DFT results

With TASK, we obtain for Hg2ZnSeTe2 [P3m1] (at 2 GPa) (remark: doubtful) a k (589 nm) of 0.630.
With r2SCAN+D4, we obtain for CuInSbO4 [Imma] a calculated VBM–CBM gap of 0.00 eV.
Calculations on TaAu5 [#123] with TM yield a V/N of 17.1 Å3/atom.
With MACE-MPA-0 (machine-learned potential), we obtain for Ge6Se5 [#12] (remark: without LO-TO splitting) a highest Γ-point phonon frequency of 186 cm⁻¹.
With optB88-vdW, we obtain for Sn2SbTe2Se [Pm] a V/N of 34.3 Å3/atom.
Calculations on In2MnZr2S6 [C2/m] with HSE06 yield a calculated VBM–CBM gap of 0.48 eV.
With B3PW91, we obtain for moissanite-6H (carborundum) (+2.25% shear deformation between [1-100] and [11-20]) a calculated VBM–CBM gap of 3.21 eV. Experiment gives unstrained SiC (6H, P63mc) a band gap of 3.03 eV (0 K, indirect).
Calculations on SrLiP [P63/mmc] with optPBE-vdW yield a formation energy per atom of -1.08 eV atom⁻¹.
With TM, we obtain for Mn3Sn [Pm-3m] (remark: not the ground state) a formation energy per atom of 0.03 eV atom⁻¹.
Calculations on Rh5CuAl6 [#65] with optB86b-vdW yield a density of states within about 0.4 eV of the Fermi energy of 0.387 states/eV per atom.
Calculations on Cd2WNbN4 [#187] with AM05 yield a V/N of 11.5 Å3/atom.
Calculations on Ti2MoRuN4 [#187] with r2SCAN-L yield a formation energy per atom of -0.81 eV atom⁻¹.
Calculations on Ba2Ta3O8 [C2/m] with PET-OMat-S (machine-learned potential) (remark: doubtful: it relaxed to a cell whose proportions differ from the given one's by over 8%; without LO-TO splitting) yield a highest Γ-point phonon frequency of 583 cm⁻¹.
With rSCAN, we obtain for MgZnSe2 [Pmc21] an electron effective mass of 0.17 m_0.
With PBEsol+D3(BJ), we obtain for Sr5Bi2OS [#123] (remark: doubtful: the result may owe much to the strain of another method's geometry) a calculated VBM–CBM gap of 0.77 eV.
With LDA, we obtain for W2B [I4/mcm] (-2.25% uniaxial strain along [001]) a calculated VBM–CBM gap of 0.00 eV. In experiments on unstrained W2B (I4/mcm), the band gap is 0 eV (a metal, no gap).